{"formula": "cadmium(II) iodide (CdI₂)", "case": "Al(Cd) defect in a sheet, +2.25% in-plane biaxial strain, 25% Al doping", "xc": "PBE", "remark": "doubtful", "work function Φ [eV]": 4.17}
{"formula": "gallium tin telluride GaSnTe₂", "sg": "P4/mmm", "case": "(110) surface plane, 9.1 Å thick layer", "xc": "rev-vdW-DF2", "work function Φ [eV]": 4.87}
{"formula": "alpha-magnesium bismuthide(11-20) slab", "sg": "P-3m1", "case": "4.7 Å thick layer", "xc": "PBE", "electron affinity [eV]": 3.21}
{"formula": "silver copper chloride AgCu₂Cl₃", "sg": "I-4m2", "xc": "PBEsol", "V/N [A^3/atom]": 20.5}
{"formula": "ordered MgHf₀.₅Ti₀.₅O₃", "sg": "P4/mmm", "xc": "MACE-MPA-0 (machine-learned potential)", "C44 [GPa]": 48.54, "maximum phonon frequency at Γ (simulation cell) [1/cm]": 881.5, "VRH Poisson's ratio": 0.328, "longitudinal sound velocity vl (polycrystalline) [km/s]": 7.505, "isotropic aggregate VS [km/s]": 3.799, "θD^el [K]": 547.6}
{"formula": "tungsten telluride (WTe₂)", "case": "neutral W(Te) defect in a sheet, 36 atoms/cell", "xc": "HSE06", "electron affinity [eV]": 3.91}
{"formula": "altaite (lead(II) telluride)", "case": "(001) surface plane, 9.6 Å thick layer", "xc": "PBEsol", "γ_surf [J m-2]": 0.27}
{"formula": "ScNbSiGe(010) slab", "sg": "Pmc2₁", "case": "5.2 Å thick layer", "xc": "PBEsol", "average nearest-neighbor distance [Å]": 2.533, "height difference between the highest and lowest nuclei in the film [Å]": 4.387, "smallest interatomic separation [Å]": 2.464}
{"formula": "Pt-Au compound PtAu", "sg": "P-6m2", "xc": "MACE-MPA-0 (machine-learned potential)", "V/N [A^3/atom]": 16.8}
{"formula": "GeSb₂Se₂Te₂(10-11) slab", "sg": "R-3m", "case": "10.6 Å thick layer", "xc": "r²SCAN+rVV10", "remark": "doubtful: it includes the strain energy of another functional's geometry", "γ_surf [J m-2]": 0.29}
{"formula": "SiGeN2O", "sg": "P21", "xc": "PBEsol", "cell length a [Å]": 5.372, "lattice parameter b [Å]": 4.987, "c [Å]": 5.391, "cell angle beta (conventional cell) [degrees]": 116.7}
{"formula": "Co-Ni-Ag-Cu compound CoNiAg₂Cu₄", "sg": "P4/nmm", "xc": "LDA", "calculated band gap Eg [eV]": 0.00}
{"formula": "GaAs", "case": "(10-10) film, about 10 Å thick, with Sb for the outermost As", "xc": "LDA", "electron affinity [eV]": 4.14}
{"formula": "tungsten arsenide WAs", "sg": "P6₃mc", "case": "(10-10) surface plane, 5.2 Å thick layer", "xc": "PBE", "calculated band gap Eg [eV]": 0.00}
{"formula": "PdSeS", "sg": "Pca21", "xc": "PBEsol", "K0 [GPa]": 46}
{"formula": "titanium arsenide (TiAs)", "sg": "P6₃/mmc", "case": "(11-20) surface plane, 7.3 Å thick layer", "xc": "PBE", "average DOS within approximately ±0.2 eV of the Fermi level [states/eV per atom]": 0.845}
{"formula": "lanthanum trihydride (LaH₃)", "sg": "Fm-3m", "xc": "PET-OMat-S (machine-learned potential)", "V/N [A^3/atom]": 10.8}
{"formula": "Ge4SOSeTe", "sg": "Pm", "xc": "MS2", "calculated band gap Eg [eV]": 0.37}
{"formula": "sinoite (disilicon dinitride oxide)", "expt.": "volume 11.76 Å³/atom (diffraction)", "xc": "PBE", "V/N [A^3/atom]": 12.3}
{"formula": "Fe₂AsCl", "sg": "P4mm", "case": "2D form, number of layers: 1", "xc": "rev-vdW-DF2", "energy of cleavage [J m-2]": 0.36}
{"formula": "BaSrTiSnO₆", "sg": "Pmm2", "case": "neutral Hᵢ defect, 30 atoms/cell", "xc": "r2SCAN", "total magnetic moment per cell [μ_B]": 1, "highest spin moment of any atom [μ_B]": 0.336}
{"formula": "ordered NaReAs₀.₅P₀.₅", "sg": "P4mm", "case": "Se(P) defect, 1-in-4 doping, with +3% equibiaxial strain parallel to (001)", "xc": "PET-OMat-S (machine-learned potential)", "substitution energy E_sub [eV]": 0.74}
{"formula": "Ru2NiAl3", "sg": "Cmmm", "case": "under +0.75% of biaxial strain in the (001) plane", "xc": "LDA", "remark": "doubtful", "average DOS within approximately ±0.4 eV of the Fermi level [states/eV per atom]": 0.322}
{"formula": "niobium monoxide (NbO)", "sg": "Pm-3m", "case": "Sb(Nb) defect, substituted fraction x = 1/12", "xc": "r2SCAN", "cell length a [Å]": 4.250, "average of the 4 shortest interatomic distances from the doping site [Å]": 2.262, "ΔV_atom/V_atom [%]": 2.357}